Formula; Space group; Theory; Result; experiment
Ca2Sb2O7; Imma; r2SCAN, quasi-harmonic to first order; "αV/3 at 300 K (r2SCAN) 7.52 10⁻⁶/K; mean linear CTE (300–1000 K, r2SCAN) 8.9 10⁻⁶/K; r2SCAN-calculated mean Grüneisen constant at 300 K 1.39; r2SCAN thermal pressure coefficient at 300 K 3.42 MPa/K"; linear thermal expansion coefficient = 9.07 10⁻⁶/K (298 to 1273 K, in situ high-temperature powder X-ray diffraction)
CuBS2; I-42d; strained cells' stresses (r2SCAN); longitudinal modulus M passed to AMSET 216 GPa; -
cubic Cu₂HfGa(3 3 1) slab; Fm-3m; r2SCAN; surface formation energy 1.7 J/m2; -
tetragonal CaYMg; P4/nmm; r2SCAN; magnetic moment per atom 0.0 μB per atom; -
rhombohedral Li₂NiMn₃O₈; R-3m; r2SCAN+U; mean atomic volume 10 Å^3/atom; -
tetragonal TaNi₆In; P4/mmm; r2SCAN; "crystal density 10.97 g/cm3; energy relative to the most stable decomposition products -13 meV per atom; cohesive energy 5.02 eV per atom; N(EF) 0.13 per eV per atom"; -
tetragonal CaIr₂Si₂; I4/mmm; time-dependent r2SCAN; energy of the dominant peak in the electron energy-loss spectrum from time-dependent DFT 20.7 eV; -
hexagonal Fe₆Si₂B; P-62m; Meep, on r2SCAN; "wire grid polarizer contrast ratio at 193 nm 25.8 dB; wire grid polarizer transmission (193 nm) 29 %"; -
CuCdAlTe3; Cm; Boltzmann equation in r2SCAN; "relative coherence contribution to the lattice thermal conductivity at 300 K (r2SCAN) 0.98 %; highest-to-lowest directional ratio of lattice thermal conductivity κl at 300 K obtained by solving the BTE with r2SCAN force constants 1.28; minimum principal component of κph(300 K) from the BTE at the r²SCAN level 4.89 W/m-K; mode-averaged phonon linewidth normalized by frequency at 300 K with the r2SCAN meta-GGA 1.5 %; orientation-averaged phonon thermal conductivity at 300 K from r²SCAN Boltzmann transport calculations 5.42 W/m-K"; -
kesterite-type Cu₂ZnGeSe₄; -; HSE06; theoretical Eg^dir 1.05 eV; band gap = 1.38 eV (powder, diffuse reflectance)
rhombohedral Pb₂Sn₂As₃; R-3m; rev-vdW-DF2; "crystal density 7.64 g/cm3; energy relative to the most stable decomposition products -15 meV per atom; N(EF) 0.30 per eV per atom"; -
monoclinic Ag₂NiMnO₄; P2/m; r2SCAN+U; "crystal density 6.93 g/cm3; energy relative to the most stable decomposition products -52 meV per atom"; -